First-principles data

Compound  Space group  System  Method  Computed lowest direct bandgap [eV]  measured
AgO4I  I-42m  -1% biaxial strain in the (001) plane  HSE06  2.342  -
ScY2AlO6  P-6m2  on the lattice of ScIn2AlO6  HSEsol  4.648  -
tetragonal Al2PAs  P-4m2  -  r2SCAN  1.818  -
tetragonal SrLaGaO4  I4mm  +2% uniaxial strain along [110]  GW (G0W0@PBE)  5.448  -
CsSnClI2  Pmmm  -1.5% uniaxial strain along [010], other dimensions held  GW (G0W0@PBE)  2.651  -
cubic CsBaI3  Pm-3m  on the lattice of CsPbI3  HSE06@PBE  4.641  -
tetragonal PtGeO2  P4mm  -  HSE06@PBE  1.914  -
half-Heusler ZrNiSn  F-43m  -  HSE06  1.230  smallest direct gap = 1.0 eV (half-Heusler, single crystal, optical reflectivity with Kramers-Kronig analysis)
wurtzite GaP  P63mc  -  SCAN  1.680  GaP (wurtzite, P63mc): band gap = 2.13 eV (nanostructure, 4 K)
monoclinic SnSiO4  P21  -  PBE  2.554  -
monoclinic GeSi5N8  Pm  -2.4% biaxial strain in the (001) plane, other dimensions held  PBE  4.418  -
rhombohedral Pb5SeTe4  R-3m  -1.5% uniaxial strain along [11-20]  LAK  1.074  -